DFT results

Sn2Ge3Te5 (Cm), +1.6% biaxial strain parallel to (001)
functional: PET-MAD-S 1.6 (machine-learned potential)
volume per atom: 29.7 Å³/atom

GaB3P4 (P-43m)
functional: rSCAN
volume per atom: 13.6 Å³/atom

Ni6Ca2P5 (I4/mmm), pressurized to 2 GPa
functional: r²SCAN
volume per atom: 13.3 Å³/atom

NbTaSe8 (P422), +2.4% biaxial strain parallel to (001)
functional: PET-OMAD-S (machine-learned potential)
volume per atom: 22.9 Å³/atom

Mo4S3Se5 (P3m1)
functional: PBE+D3(BJ)
volume per atom: 18.8 Å³/atom

AlAuAsCl (R3m)
functional: PBEsol+D3(BJ)
volume per atom: 23.4 Å³/atom

AlGaIn2S6 (Cm)
functional: GGA-PBE
volume per atom: 21.7 Å³/atom

MoTiSi2 (Pmm2)
functional: GGA-PBEsol
volume per atom: 14.4 Å³/atom

FeRuBi2O6 (R3), +1% biaxial strain parallel to (0001)
functional: PET-OMat-S (machine-learned potential)
volume per atom: 13.3 Å³/atom

MnAgLiO2 (C2/c)
functional: PBE+U
volume per atom: 12.8 Å³/atom

Pt3SnSe8 (C2/m), +2% biaxial strain parallel to (100)
functional: PBE+D3(BJ)
volume per atom: 21.2 Å³/atom

GaAl2Sb2As (P3m1)
functional: PET-OMat-S (machine-learned potential)
volume per atom: 27.8 Å³/atom

AlGa2P2As (I-4m2)
functional: GGA-PBEsol
volume per atom: 21.0 Å³/atom

Bi2Sb4SeTe8 (Cm), +4.5% biaxial strain parallel to (100)
functional: r2SCAN+D3(BJ)
volume per atom: 34.2 Å³/atom

Cd2BaP2 (P-3m1)
functional: r²SCAN
volume per atom: 25.7 Å³/atom

CSi7 (P3m1), pressurized to 6 GPa
functional: GFN1-xTB (tight binding)
volume per atom: 18.2 Å³/atom

zircon thorium germanate, under uniaxial strain of -3% in the [100] direction
functional: SevenNet-0 (machine-learned potential)
volume per atom: 14.4 Å³/atom
measured: unstrained ThGeO4 (I41/amd): volume 14.24 Å³/atom (diffraction)

Na4Br3Cl (Pm-3m), -1% biaxial strain parallel to (001)
functional: MACE-MPA-0 (machine-learned potential)
volume per atom: 26.2 Å³/atom

MgLi (P4/mmm)
functional: PET-OMAD-S (machine-learned potential)
remark: doubtful
volume per atom: 19.8 Å³/atom

RbAu3S2 (C2/m)
functional: r²SCAN
volume per atom: 28.1 Å³/atom

NaRbO (P4/nmm)
functional: GGA-PBEsol
volume per atom: 22.3 Å³/atom

AlGa2As3 (Cm), under uniaxial strain of -1% in the [100] direction
functional: GFN1-xTB (tight binding)
volume per atom: 23.1 Å³/atom

BP (boron phosphide) (P-6m2)
functional: WC
volume per atom: 10.3 Å³/atom
measured: BP (F-43m): volume 11.77 Å³/atom (diffraction)

rock-salt germanium monosulfide (Fm-3m), pressurized to 7.5 GPa
functional: optB88-vdW
volume per atom: 18.9 Å³/atom
measured: GeS (Pnma) at ambient pressure: volume 20.48 Å³/atom (diffraction)